r2SCAN+D3 predicts that monoclinic Ca5(BO3)3F (Cm) has a calculated band gap of 4.97 eV.

r2SCAN meta-GGA predicts that monoclinic manganese tetraboride (P2_1/c) has a spin moment of Mn of 0.73 μB.

DFT (PBEsol) predicts that zinc-blende gallium arsenide (F-43m) has a longitudinal speed of sound of 4.89 km/s, a transverse speed of sound of 2.85 km/s and a Debye temperature of 331 K. As measured, GaAs (F-43m) has a longitudinal speed of sound of 5.15 km/s (acoustic velocity for backward Brillouin scattering), a transverse speed of sound of 3.35 km/s (300 K) and a Debye temperature of 360 K (zinc blende, calorimetric).

DFT (PBE) predicts that Ba3MgNb2O9 (P-3m1) has a formation energy of -2.92 eV/atom.

DFT (PBE) predicts that zinc-blende beryllium selenide (F-43m) has a volume of 17.4 Å³/atom.

r2SCAN+rVV10, corrected for spin-orbit coupling predicts that orthorhombic antimony trifluoride (Ama2) has a calculated band gap of 5.01 eV. When SbF3 (Ama2) is measured, the optical gap is 4.3 eV (UV-vis-NIR absorption edge).

DFT (PBEsol) gives orthorhombic lithium iron phosphate (Pnma) a lattice constant a of 10.220 Å, a lattice constant b of 5.969 Å and a lattice constant c of 4.673 Å. Measurements on it find a = 10.33, b = 6.006, c = 4.69 Å (olivine, single crystal, 300 K, Pnma setting, powder XRD, on the paper's own axes).

r2SCAN+D3 gives tetragonal TiAu2 (I4/mmm) a spin moment of Ti of 0.62 μB.

r2SCAN+D4 gives ZnSc2S4 thiospinel a lattice constant a of 10.455 Å. In the lab, it shows a = 10.483 Å (spinel).

r2SCAN0 gives pyrite-type MnSe2 (Pa-3) a volume of 22.4 Å³/atom. As measured, MnSe2 (Pa-3) has a volume of 22.02 Å³/atom (diffraction).

PBE0 gives tetragonal terbium phosphate (I4_1/amd) a lattice constant a of 6.941 Å and a lattice constant c of 6.033 Å. As measured, TbPO4 (I41/amd) has a = 6.942, c = 6.064 Å (diffraction).

BLYP predicts that tetragonal manganese distannide (I4/mcm) (remark: in its own antiferromagnetic order) has a magnetic moment of 0.00 μB/atom.

BLYP gives half-Heusler ZrCoSb (F-43m) a longitudinal speed of sound of 5.23 km/s, a transverse speed of sound of 2.97 km/s and a Debye temperature of 362 K. In experiments on it, the longitudinal speed of sound is 5.488 km/s (half-Heusler, ceramic), the transverse speed of sound is 3.123 km/s (polycrystal, 96% dense, ultrasonic pulse-echo) and the Debye temperature is 376 K (polycrystal, 96% dense, from elastic constants, from pulse-echo sound velocities).

DFT-LDA predicts that PrAs (Fm-3m) has a formation energy of -1.51 eV/atom. As measured, it has a formation enthalpy of -73.4 kcal/mol (NaCl structure).

PBEsol-1/2 gives tetragonal thorium oxysulfide (P4/nmm) (single point on the r2SCAN geometry) a calculated band gap of 2.70 eV. In experiments on it, the optical gap is 2.22 eV (at an unstated temperature, by optical absorption, on a single crystal).

vdW-DF2 predicts that La2ZrS5 (Pnma) has a lattice constant a of 12.025 Å, a lattice constant b of 8.331 Å and a lattice constant c of 7.677 Å. In the lab, La2ZrS5 (Pnma) shows a = 11.478, b = 8.201, c = 7.38 Å (100 K, diffraction, on the paper's own axes).